First-principles data

## C26H26S2 in P-1
mTASK results
computed minimum direct band gap: 3.145 eV

## Al2B6N5P3 in P3m1, +1% axial strain in the [1-100] direction
SevenNet-0 (machine-learned potential) results
E(ε) − E(0): 0.103 meV per atom
axial stress under uniaxial loading (tensile positive): 0.214 GPa

## FeRhPdMn in I-4m2
PET-OMat-S (machine-learned potential) results
remark: doubtful: it relaxed to a cell whose proportions differ from the given one's by over 8%
enthalpy of formation: -0.08 eV/atom

## Li2NbO3 in Immm
PBEsol results
enthalpy of formation: -2.46 eV/atom

## Cd4Hg2SeTe5 in Cm
Stillinger-Weber (force field) results
lowest Γ-point phonon frequency excluding acoustic modes (imaginary reported as negative): 42.92 1/cm

## KInS2 in Pna21
AM05 results
computed bandgap energy: 2.16 eV

## FeCo3Ni4 in Immm, using the FePt3Ni4 cell parameters
r2SCAN results
net magnetization: 1.44 μB/atom

## MgIr2Sn2 in P-3m1
r²SCAN+SOC results
remark: doubtful: it includes the strain energy of another functional's geometry
enthalpy of formation: -0.37 eV/atom

## ordered Si0.125Ge0.875 in P-4m2, +3% [001] uniaxial strain, lateral dimensions fixed
HSE06 results
computed bandgap energy: 0.58 eV

## ordered Zn0.4Cd0.6Se0.1S0.1Te0.8 in P1, (001) in-plane biaxial strain of +0.5%
Stillinger-Weber (force field) results
E(ε) − E(0): 0.378 meV per atom
average in-plane normal stress (+ tensile, − compressive): 0.406 GPa

## ordered Cd0.8Hg0.2S0.2Te0.8 in R3m
HISS results
computed bandgap energy: 1.05 eV

## Sc2MnRu3 in P-3m1
PET-OMat-S (machine-learned potential) results
B0: 156 GPa

## VC in P63/mmc, optimized from the NiAs prototype
WC results
computed bandgap energy: 0.00 eV
measured: VC (NaCl type, Fm-3m): band gap 0 eV (a metal, no gap)

## ordered Rb2Cd0.5Zn0.5Sn in C2/m
optB86b-vdW results
computed minimum direct band gap: 0.451 eV

## Fe4PtPd in F-43m, +2% axial strain in the [001] direction
PBEsol results
net magnetization: 1.66 μB/atom

## Ag2Co2TeO6 in C2/m
r²SCAN+rVV10 results
highest spin magnetic moment among all atomic sites: 2.668 μ_B

## Cd4Sb2S in I4/mmm, using the Ca4Sb2S cell parameters
HSE06 results
electronic density of states near the Fermi level (within about 0.2 eV): 0.393 states/eV per atom

## Cd3Hg2S4Se in I-4m2
r2SCAN results
mean atomic volume: 26.4 Å^3/atom

## TiIr in P4/mmm, -0.8% axial strain in the [110] direction
HSEsol results
mean atomic volume: 14.4 Å^3/atom
measured: unstrained TiIr (P4/mmm): volume 15.21 Å³/atom (diffraction)

## AuBe5-type UNi5
B3LYP+SOC results
mean atomic volume: 13.1 Å^3/atom

## Nb3Ru6AlAg2 in Immm
rev-vdW-DF2 results
remark: doubtful: the average over energy may be far from the value at the Fermi level itself, and can even change the other way
electronic density of states near the Fermi level (within about 0.4 eV): 0.848 states/eV per atom

## ordered Au2SiTe0.5Se2.5 in Cm
r2SCAN results
ρ_calc: 7.062 g cm⁻³
mean NN distance: 2.383 angstrom
lattice parameter a: 8.627 angstrom
cell length b: 12.36 angstrom
length of lattice vector c: 6.848 angstrom
lattice angle β of the conventional cell: 118.3 degrees

## C2N2S in Pbca, +1% biaxial strain in the (100) plane
rVV10 results
electron effective mass m*: 1.71 m₀

## MgSiO3 ilmenite, -4.5% [1-100] uniaxial strain, lateral dimensions fixed
rigid-ion Morse (force field) results
E(ε) − E(0): 24.66 meV per atom
axial stress under uniaxial loading (tensile positive): -20.23 GPa